Simulation summary

tantalum disulfide [R-3m, no. 166], free-standing 2D crystal, 1 layer
functional: PBE+D3(BJ)
work function: 5.0 eV
observed: TaS2 (P63/mmc): work function 5.6 eV

TiVSi4(010) slab [Amm2, no. 38], 7.0 Å film
functional: DFT (PBEsol)
work function: 4.3 eV

LiIrGa2, (110)-oriented film, about 8 Å thick, with Mg for the outermost Li
functional: r2SCAN+rVV10
work function: 4.0 eV

PbGa2GeTe2 [C2/m, no. 12], free-standing 2D crystal, 1 layer
functional: DFT-LDA
work function: 4.4 eV

IrCuAl3(11-20) slab [P3m1, no. 156], 8.4 Å film
functional: DFT (PBE)
work function: 4.6 eV

Ta2VC3 [P-3m1], (10-10) surface, 8.1 Å film
functional: DFT (PBE)
work function: 4.2 eV

Ru2Pt(001) slab [Immm, no. 71], 8.3 Å film
functional: DFT-LDA
work function: 4.3 eV

MgPb(001) slab [C2/m, no. 12], 10.7 Å film
functional: r2SCAN+rVV10
work function: 3.9 eV

epsilon-Ti2N [P42/mnm], (100) surface, 9.8 Å film
functional: DFT (PBE)
work function: 3.0 eV

TiNbCN [R3m], (11-20) surface, 7.7 Å film
functional: DFT (PBE)
work function: 3.6 eV

PdAu [P4/nmm], (100) surface, 7.2 Å film
functional: DFT-LDA
work function: 5.4 eV